DFT results

Task: estimate the MACE-MPA-0 (machine-learned potential) result for Cu4Cd2HfSnS8 in #38.
Answer: atomic volume 21.7 Å^3/atom

Task: estimate the r²SCAN result for HfTaSb2 in #4.
Answer: atomic volume 20.9 Å^3/atom

Task: estimate the LDA result for Ta in Im-3m.
Answer: atomic volume 17.2 Å^3/atom
When it is measured, the volume is 18.06 Å³/atom (diffraction).

Task: estimate the r²SCAN result for V3Mo4 in #139.
Answer: atomic volume 14.5 Å^3/atom

Q: What does GGA-PBEsol give for Zr2NiGe2 in #12?
A: The atomic volume is 16.5 Å^3/atom.

Q: What does GGA-PBEsol give for Au12ZnCu3 in #229?
A: The atomic volume is 15.8 Å^3/atom.

Q: What does r²SCAN give for Pb2Ti4O9Cl2 in C2/m?
A: The atomic volume is 15.0 Å^3/atom.

Task: estimate the rev-vdW-DF2 result for Ge2ZrF8 in #12.
Answer: atomic volume 15.8 Å^3/atom

Task: estimate the GGA-PBEsol result for full-Heusler Mn2VAl (remark: doubtful).
Answer: atomic volume 11.9 Å^3/atom

Task: estimate the r²SCAN result for Ta2Nb5 in R-3m.
Answer: atomic volume 18.0 Å^3/atom

Q: What does HISS give for LaRuIrAs2 in I-4m2?
A: The atomic volume is 19.0 Å^3/atom.

Q: What does r²SCAN give for Ti3MoC3N in R3m?
A: The atomic volume is 10.0 Å^3/atom.

Task: estimate the MACE-MPA-0 (machine-learned potential) result for SrSnSe3 in #5.
Answer: atomic volume 32.2 Å^3/atom

Q: What does vdW-DF-C09 give for Li2AgAsS4 in #121?
A: The atomic volume is 20.8 Å^3/atom.

Task: estimate the SevenNet-0 (machine-learned potential) result for Hf5ZrSn2Ge in Amm2.
Answer: atomic volume 21.6 Å^3/atom

Q: What does r²SCAN give for tetragonal CsAuBr3 perovskite?
A: The atomic volume is 34.9 Å^3/atom.

Q: What does GGA-PBEsol give for Ti3Ni2Pt2Bi4 in C2?
A: The atomic volume is 20.8 Å^3/atom.

Q: What does r²SCAN give for Sr4TaSbN2O6 in #38?
A: The atomic volume is 14.8 Å^3/atom.

Task: estimate the GGA-PBEsol result for Mg2AgPd3Zn2 in #69.
Answer: atomic volume 14.9 Å^3/atom

Task: estimate the HSE06+D3 result for CdCl2-type MgCl2.
Answer: atomic volume 22.9 Å^3/atom
Experimentally, it has a volume of 21.88 Å³/atom (diffraction).

Q: What does GGA-PBEsol give for Au5SnAs2 in #71?
A: The atomic volume is 19.4 Å^3/atom.

Task: estimate the HSE06+D3 result for SnHgSe2 in R3m.
Answer: atomic volume 30.9 Å^3/atom

Task: estimate the GGA-PBEsol result for Mn4VPtC2 in #71.
Answer: atomic volume 9.9 Å^3/atom

Task: estimate the GGA-PBEsol result for Ba4Sr4SiGe3 in #215.
Answer: atomic volume 39.0 Å^3/atom